DFT results

Task: estimate the optB88-vdW result for TiSn2O4 (space group #135).
Answer: calculated widest gap near the Fermi level 1.060 eV and calculated gap between filled and empty levels 1.060 eV
Experiment gives it an optical gap of 1.5 eV (roughly, the onset of the photovoltage, at an unstated temperature, by surface photovoltage spectroscopy, on a powder).

Q: What does hybrid DFT (HSE06) give for KTlCu2Cl4 (space group I222)?
A: The calculated smallest direct gap is 4.123 eV.

Task: estimate the PBEsol+SOC result for a neutral Mo vacancy in B2 WMo (space group Pm-3m) (32-atom cell, Mo-rich) (remark: doubtful).
Answer: defect formation energy 3.38 eV

Q: What does DD-RSH-CAM give for a neutral P vacancy (site 1 of 2) in Sr4P2ClBr (space group P2/m) (32-atom cell) (remark: doubtful)?
A: The net spin moment of the cell is 0.500 μB and the largest spin moment on one atom is 0.010 μB.

Task: estimate the PET-MAD-S 1.6 (machine-learned potential) result for Hg3Au2Y2 (space group #12).
Answer: energy of formation -0.57 eV per atom

Task: estimate the hybrid DFT (HSE06) result for Al2Te3 (space group #9).
Answer: shortest distance between two atoms 2.546 Å

Task: estimate the rev-vdW-DF2 result for Lu substituting for Zr in rock-salt ZrN (space group Fm-3m) (1 in 27) (remark: doubtful: it includes the strain energy of another functional's geometry).
Answer: substitution energy -0.13 eV

Q: What does DFT (r2SCAN) give for the S(O) defect (next to 3 Lu) in ScLuY2O6 (space group #187) (site fraction 1/18)?
A: The lattice constant a is 3.709 Å, the lattice constant c is 12.19 Å, the mean distance from the doped site to its 3 nearest neighbours is 2.411 Å and the change in volume per atom is 3.218 %.